DFT results

According to r2SCAN + SOC, monoclinic CuInMo2O8 (C2/c, #15) has a spin splitting of the valence band of 0.00 meV, a valence-band spin-splitting coefficient α of 0.00 eV Å, a conduction-band spin splitting of 0.00 meV and a spin-splitting coefficient α for conduction electrons of 0.00 eV Å.

According to HSE06, double perovskite Sr2ZnUO6 has a calculated Eg (direct) of 3.66 eV, a calculated SOC-corrected band gap of 3.36 eV and a calculated minimum direct band gap with spin-orbit coupling of 3.38 eV.

At the r²SCAN level, Ti2MnIr2AuGa2 (Pmm2) shows a shear modulus G of 61.6 GPa, a tensile modulus of 164 GPa, a Poisson's ratio σ of 0.33, a theoretical density of 12.2 g/cc, an incompressibility K of 152 GPa and a universal anisotropy index A^U of 2.0.

According to r²SCAN, tetragonal LaPt3Sn (P4mm, #99) has a bulk modulus B of 118 GPa.

At the r²SCAN level, CaCl2-type platinum dioxide shows a bulk modulus B of 237 GPa. As measured, PtO2 (Pa-3) has a bulk modulus of 314 GPa.

At the r²SCAN level, tetragonal ScZr3Sn2 (P-4m2, #115) shows a cell volume per atom of 23.1 Å3/atom.

At the r²SCAN level, tetragonal CaAu2Zn6 (P4/mmm, #123) shows an abs. cross section per particle volume (small sphere in water, 400–700 nm) of 12 μm²/μm³ and an abs. cross section per particle volume (small sphere in water, 700–1350 nm) of 2.4 μm²/μm³.

According to r²SCAN, monoclinic Y4PdSeS2 (P2/m, #10) has a CIELAB lightness L* of 68, a redness (a*) of 1, a b* of 5 and a C*ab of 5.

At the r²SCAN level, orthorhombic La2PdGe3 (Pmm2, #25) shows a formation energy per atom of -0.95 eV per atom.

At the r²SCAN level, tetragonal K5Na(S2O6)2Cl2 (P4/mnc, #128) shows a theoretical density of 2.42 g/cc.

According to r²SCAN, orthorhombic TiRh2Pt5 (Pbam, #55) has an average QTAIM charge of Ti of 1.66 e, an average QTAIM charge of Rh of 0.00 e and an average QTAIM charge of Pt of -0.33 e.

At the r²SCAN level, cubic ZrMoCr4 (F-43m, #216) shows a reflectivity at 450 nm of 63 %, a reflectivity at 550 nm of 64 %, a reflectivity at 633 nm of 64 % and a reflectivity at 650 nm of 64 %.

According to r²SCAN, ScRuGa5 (P4/mmm) (remark: metallic, and in good metals electrons carry most of the heat) has a bulk modulus divided by modulus of rigidity of 2.07, a longitudinal wave velocity of 4.96 km s⁻¹, a shear wave velocity of 2.69 km s⁻¹, an average sound speed v_avg of 3.00 km s⁻¹, a Debye temperature (ΘD) of 348 K and a minimum lattice thermal conductivity of 0.87 W m⁻¹ K⁻¹.

According to r²SCAN, monoclinic YTiTaO6 (yttrium titanium tantalate) (P21/c, #14) has an energy offset between the first and second valence bands of 0.00 eV.

At the r²SCAN level, trigonal KSeO3F (P-3m1, #164) shows a me* (∥ ab) of 0.72 m0 and an effective electron mass in the c direction of 1.0 m0.

According to r²SCAN, monoclinic Nb5In2 (C2/m, #12) has a CIELAB lightness L* of 79, a redness (a*) of 1, a b* of 3 and a C*ab of 3.

According to r2SCAN+rVV10, Na6SnCl8 (Fm-3m) has a cell volume per atom of 23.6 Å3/atom.

According to HSE06, CaCl2·4H2O (P-1) has a calculated Eg (direct) of 6.79 eV and a calculated SOC-corrected band gap of 6.78 eV.

At the GW (G0W0 from r2SCAN) level, orthorhombic RbDyZnTe3 (Cmcm, #63) (remark: 4f levels left out) shows a calculated bandgap of 2.69 eV.

According to r²SCAN, tetragonal LaY3Pd12 (P4/mmm, #123) has a main component Vzz of the EFG tensor at La of -1.41 ×10²¹ V/m², a La-site field-gradient asymmetry parameter of 0.00, a La NQCC (absolute value) of 7.04 MHz and a highest nuclear quadrupole resonance frequency of lanthanum of 1.51 MHz.

According to r²SCAN, tetragonal BaSr2Au2 (P4/mbm, #127) has a Re εr at 633 nm wavelength of -7.4 and a dielectric loss factor ε″ at 633 nm wavelength of 9.3.

According to r²SCAN, tetragonal Nd2MoO6 (I41/acd, #142) (remark: 4f levels left out) has an energy above the convex hull of 0.0 meV per atom and a theoretical density of 6.21 g/cc.

At the r2SCAN+U level, monoclinic Na2SrMnV2O8 (P21/c, #14) shows an elastic constant C11 of 130 GPa, an elastic constant C12 of 40.3 GPa, an elastic constant C13 of 45.0 GPa, an elastic constant C22 of 103 GPa, an elastic constant C23 of 54.4 GPa and an elastic constant C33 of 148 GPa.

According to r²SCAN, cubic CaCu4Au (F-43m, #216) (remark: metallic, and in good metals electrons carry most of the heat) has an electronic contribution to the thermal conductivity at 300 K (Wiedemann–Franz law) of 59 W m⁻¹ K⁻¹, a bulk modulus divided by modulus of rigidity of 3.10, a longitudinal wave velocity of 4.12 km s⁻¹, a shear wave velocity of 1.96 km s⁻¹, an average sound speed v_avg of 2.20 km s⁻¹, a Debye temperature (ΘD) of 267 K and a minimum lattice thermal conductivity of 0.74 W m⁻¹ K⁻¹.